Measurements on ZnS (zincblende, F-43m) find a band gap of 3.8 eV (direct). With DFT-PBEsol, we obtain for 36R-ZnS a calculated smallest direct gap of 2.103 eV. As measured, unstrained La4Ni3O10 (Cmce) has a volume of 12.16 Å³/atom (diffraction). Calculations on La4Ni3O10 [I4/mmm] (+1.6% biaxial strain in the (001) plane) with DFT-PBEsol yield a volume of 11.9 Å³ per atom. Calculations on MoSeTe [P63mc] (+1% biaxial strain in the (0001) plane) with PET-OMat-S+D3(BJ) (machine-learned potential) yield a volume of 22.2 Å³ per atom. Calculations on CoCuAl2 [Cmme] (+3% biaxial strain in the (001) plane, other dimensions held) with DFT-PBE yield a mean distance to the nearest neighbour of 2.512 Å, a shortest distance from Co to its first shell of neighbours of 2.504 Å and a longest distance from Co to its first shell of neighbours of 3.133 Å. With r2SCAN+rVV10, we obtain for Cr3B4 [Immm] (+2% biaxial strain in the (001) plane) a density of states within about 0.2 eV of the Fermi level of 0.683 states/eV per atom. Calculations on NiAs-type TiS (+2.25% biaxial strain in the (0001) plane) with DFT-PBEsol (remark: without LO-TO splitting) yield a highest zone-center phonon frequency of 354 cm⁻¹. Calculations on TaNb5N6 [Pmm2] (-1% uniaxial strain along [100]) with DFT-PBE yield an energy relative to the unstrained cell of 1.948 meV/atom and a uniaxial stress, positive in tension of -5.543 GPa. Calculations on Pt3Zn2Al [P4/mmm] with DFT-r2SCAN (remark: doubtful: the k-mesh, or the interpolation on it, may be too coarse) yield a density of states within about 0.2 eV of the Fermi level of 0.218 states/eV per atom. With DFT-PBEsol, we obtain for TiSiO4 [Cmmm] (+1.5% uniaxial strain along [001]) a lattice constant a of 6.199 Å, a lattice constant b of 6.277 Å, a lattice constant c of 2.827 Å, a density of 4.225 g/cm³, a mean distance to the nearest neighbour of 1.827 Å and a shortest distance from O to its first shell of neighbours of 1.798 Å. Calculations on Si4GeC3 [P-43m] with DFT-r2SCAN yield a lowest optical phonon at the zone centre (negative if imaginary) of 216.4 cm⁻¹. Calculations on YAg2 [P6/mmm] (on the lattice of YGa2) with DFT (LDA) yield a density of states within about 0.2 eV of the Fermi level of 0.677 states/eV per atom and a mean Fermi velocity of 5.079 10⁵ m/s. Calculations on ordered Zr0.75Ti0.25O2 [P-43m] with MACE-MPA-0 (machine-learned potential) yield a formation energy of -3.41 eV per atom.